Calculated properties

DFT-r2SCAN gives tetragonal AgZn2AlTe4 [I-42m] a hydrogenic donor binding energy of 17.3 meV, an aB* of a hydrogen-like donor of 40.6 Å and a static relative permittivity εr screening a point charge of 10.3.
DFT-PBEsol gives the (001) facet of monoclinic Ca3Sc4O9 [C2/m] a surface formation energy of 1.15 J/m².
DFT-r2SCAN gives the (10-12) surface of Y3Co8Ge [P63/mmc] a work function Φ of 3.41 eV.
r2SCAN+rVV10 gives cubic In [P4132] an average volume per atom of 26.4 Å3/atom. Experimentally, In (I4/mmm) has a volume of 26.14 Å³/atom (diffraction).
DFT-r2SCAN predicts that orthorhombic MnCo5Al6 [Cmmm] has a calculated band-gap energy of 0.00 eV.
DFT-r2SCAN predicts that trigonal Zr11O6 [P31m] has a rigidity modulus of 85 GPa and a Young's modulus E of 216 GPa.
DFT-r2SCAN predicts that monoclinic Pd2ZnSi [P21] has an average volume per atom of 14.1 Å3/atom.
DFT-r2SCAN predicts that orthorhombic Ca5Sn2As6 [Pbam] has a ρ_calc of 4.40 g/cm3, an energy relative to the most stable decomposition products of -13 meV per atom and an E_coh of 3.66 eV/atom.
DFT-r2SCAN predicts that ScFe4Zn [P63mc] has a magnetic moment per atom of 1.52 μ_B/atom.
a search for surface states (r2SCAN) predicts that orthorhombic ZnAl2P2S [Pca21] has a calculated total in-gap energy width of surface states of 0.02 eV, a calculated energy by which filled surface states extend into the bandgap of 0.00 eV and a calculated band gap narrowing due to unoccupied surface states of 0.02 eV.
DFT-r2SCAN predicts that cubic TiVW2 [Fm-3m] has a ρ_calc of 12.50 g/cm3, an E_coh of 6.33 eV/atom and a N(EF) of 0.761 per eV per atom.
DFT-r2SCAN gives orthorhombic BaU4Pt5 [Cmcm] an E_form of -0.83 eV/atom.
r2SCAN+rVV10 gives monoclinic TaOCl2 [C2/m] a magnetic moment per atom of 0.00 μ_B/atom.
DFT-r2SCAN gives the (111) facet of monoclinic La2MgIrO6 [P21/c] (remark: about 1.7 eV less on a face of like energy) an E_vac − E_CBM (semilocal DFT) of 4.49 eV and an E_vac − E_VBM (semilocal DFT) of 4.78 eV.
DFT-r2SCAN predicts that tetragonal Li3Ag4Cd6In7S20 [I-4] has an average volume per atom of 24.4 Å3/atom.
r2SCANh gives rhombohedral In8Ga7SbP16 [R3m] an average volume per atom of 23.3 Å3/atom.
r2SCAN+rVV10 gives SiS [Cmcm] an E_form of -0.49 eV/atom.
DFT-r2SCAN predicts that orthorhombic BeAl2B2 [Cmmm] has a calculated band-gap energy of 0.00 eV.
an estimate of Ce³⁺'s light (PBEsol ΔSCF and a learned potential's force constants, scaled to measurement) gives monoclinic NaAcN2H2 [Cm] an estimated Ce³⁺ 5d–4f photoluminescence (PL) energy of 2.21 eV.
r2SCAN+rVV10 gives the (11-29) facet of rhombohedral TeF6 [R-3] a surface formation energy of 0.13 J/m².
DFT-HSE06 predicts that tetragonal MgZnHfO4 [P4122] has a calculated band-gap energy of 5.33 eV.
DFT-r2SCAN gives trigonal RhCu7Al6 [P3m1] an E_form of -0.34 eV/atom.
DFT-PBEsol gives cubic Al [P4132] a magnetic moment per atom of 0.00 μ_B/atom.
DFT-r2SCAN predicts that CsB4CN3 [P63/mmc] has an E_form of -1.02 eV/atom.
r2SCAN+rVV10 predicts that YGeS [P4/nmm] has an E_form of -1.56 eV/atom.
r2SCANh predicts that monoclinic Ca8PtGe15O40 [C2] has a calculated band-gap energy of 4.14 eV.
evGW0 from r2SCAN predicts that BiAlTeO6 [P312] has an evGW0 direct band gap of 4.93 eV.
r2SCAN+rVV10 gives monoclinic Rb3Al11O18 [C2/m] a rigidity modulus of 45 GPa and a Young's modulus E of 118 GPa.
DFT-HSE06 gives orthorhombic Ge5Si [Cmc21] a calculated Eg^dir of 0.62 eV and a calculated band gap including spin-orbit coupling of 0.52 eV.
DFT-HSE06 gives orthorhombic CuAl2SCl5 [Pmna] a calculated Eg^dir of 4.54 eV.
DFT-r2SCAN gives Y3Ni8Ge8 [I4/mmm] a magnetic moment per atom of 0.00 μ_B/atom.
DFT-r2SCAN predicts that the (010) surface of Ba3Cu2ScInO5Te2 [Cmcm] has a surface formation energy of 0.67 J/m².